Fe2MnGe3 (Cmmm) by r2SCAN meta-GGA => elastic shear modulus 73 GPa, Young's modulus (Y) 178 GPa
Na3FeO3 (P21/c) by r2SCAN+U => elastic shear modulus 33 GPa, Young's modulus (Y) 85 GPa
As (I213) by r2SCAN+rVV10 => elastic shear modulus 15 GPa, Young's modulus (Y) 39 GPa; vs measured: As (R-3m): Young's modulus = 75.8 GPa
CdGe2O5 (P-1) by r2SCAN+rVV10 => elastic shear modulus 68 GPa, Young's modulus (Y) 177 GPa
NaScSi2O6 (C2/c) by r2SCAN meta-GGA => elastic shear modulus 64 GPa, Young's modulus (Y) 162 GPa
BaBe2N2 (I4/mcm) by r2SCAN meta-GGA => elastic shear modulus 64 GPa, Young's modulus (Y) 159 GPa
suolunite (Ca2Si2O5(OH)2·H2O) by r2SCAN+rVV10 => elastic shear modulus 46 GPa, Young's modulus (Y) 114 GPa
CaTeO4 (Pbcn) by r2SCAN meta-GGA => elastic shear modulus 44 GPa, Young's modulus (Y) 115 GPa
Ba3Si6O9N4 (P3) by r2SCAN meta-GGA => elastic shear modulus 57 GPa, Young's modulus (Y) 143 GPa
Mg5O6H2 (R-3m) by r2SCAN+rVV10 => elastic shear modulus 86 GPa, Young's modulus (Y) 205 GPa
MgLi6I8 (Fm-3m) by r2SCAN meta-GGA => elastic shear modulus 12 GPa, Young's modulus (Y) 30 GPa
NiMg3O4 (Pm-3m) by r2SCAN+U => elastic shear modulus 129 GPa, Young's modulus (Y) 310 GPa
ScSbTe (Pnma) by r2SCAN+rVV10 => elastic shear modulus 40 GPa, Young's modulus (Y) 101 GPa
B2 ZrCo (Pm-3m) by r2SCAN meta-GGA => elastic shear modulus 67 GPa, Young's modulus (Y) 173 GPa; vs measured: shear modulus = 49.2 GPa (polycrystal, 296 K, ultrasonic), Young's modulus = 132 GPa (polycrystal, 296 K, ultrasonic)
VCr3MgS8 (R3m) by r2SCAN meta-GGA => elastic shear modulus 31 GPa, Young's modulus (Y) 81 GPa
Nb2LiO5 (P1) by r2SCAN meta-GGA => elastic shear modulus 60 GPa, Young's modulus (Y) 156 GPa
ordered Sr0.25Ca0.75MgSi2O6 (P2) by r2SCAN meta-GGA => elastic shear modulus 74 GPa, Young's modulus (Y) 183 GPa
TiMnO3 (Pnma) by r2SCAN+U => elastic shear modulus 104 GPa, Young's modulus (Y) 268 GPa
AgCu8 (I4/mmm) by r2SCAN meta-GGA => elastic shear modulus 53 GPa, Young's modulus (Y) 142 GPa
Ba3Ni7C2 (R-3m) by r2SCAN meta-GGA => elastic shear modulus 32 GPa, Young's modulus (Y) 85 GPa
anti-Ruddlesden-Popper Sr4P2O (I4/mmm) by r2SCAN meta-GGA => elastic shear modulus 37 GPa, Young's modulus (Y) 90 GPa
Ti3Ge (I-4) by r2SCAN meta-GGA => elastic shear modulus 64 GPa, Young's modulus (Y) 165 GPa
TaFe (R-3m) by r2SCAN meta-GGA => elastic shear modulus 99 GPa, Young's modulus (Y) 253 GPa; vs measured: Ta0.5Fe0.5 (alloy, R-3m): Young's modulus = 271 GPa (nanoindentation)
Ni2KS2 (I4/mmm) by r2SCAN meta-GGA => elastic shear modulus 30 GPa, Young's modulus (Y) 75 GPa